DFT results

| compound | space group | case | theory | remark | result | measured |
|---|---|---|---|---|---|---|
| TiNiBe | Cmcm | - | DFT (r2SCAN) | - | mean atomic volume 11.5 Å³ per atom | - |
| Cr3PtN | P-4m2 | - | DFT (r2SCAN) | - | magnetization M 0.00 μB per atom | - |
| Ru3RhGe4 | R3 | - | DFT (r2SCAN) | - | formation energy -0.30 eV/atom | - |
| EuScO3 | Pnma | - | the Hubbard-I limit (on PBEsol, with multiplets scaled to measurement) | - | energy to transfer an electron from the filled bands into the 4f shell 3.2 eV; lanthanide valence in the Hubbard-I approximation 3 | - |
| Fe2GaMoO6 | Pna2_1 | - | r2SCAN+U | - | largest atom-resolved magnetic moment 3.85 μB; saturation magnetization 0.00 T; energy change from FM to the most stable non-FM ordering -201 meV per magnetic atom | - |
| Bi2CuO2Br3 | Cmcm | gap: HSE06, wavelength: 589, thickness: 500 | r2SCAN with spin-orbit coupling, by independent particles and with the shift to HSE06's gap | rough | linear absorption coefficient at a wavelength of 589 nm including spin-orbit effects 0.65 per μm | - |
| VTcF6 | R-3 | - | r2SCANh | - | formation energy -2.88 eV/atom | - |
| NaAu5In6 | P6/mmm | - | DFT (r2SCAN) | - | magnetization M 0.00 μB per atom | - |
| sodium bismuth sulfide | C2/c | - | HSE06+D3 | - | theoretical bandgap energy 1.18 eV | NaBiS2 (alloy, Fm-3m): band gap = 1.4 eV (nanostructure, optical absorption) |
| Cs2AgAuS2 | Pmma | - | DFT (r2SCAN) | - | magnetization M 0.00 μB per atom | - |
| Tl3U4O12 | P4/mmm | - | DFT (r2SCAN) | - | magnetization M 0.00 μB per atom | - |
| Hf3ZrN4 | P-6m2 | - | DFT-PBE | - | density ρ 11.93 g/cc; decomposition energy ΔEd (compound minus competing phases) -26 meV atom⁻¹; cohesion energy 7.53 eV/atom; total density of states (TDOS) at EF 0.10 per eV per atom | - |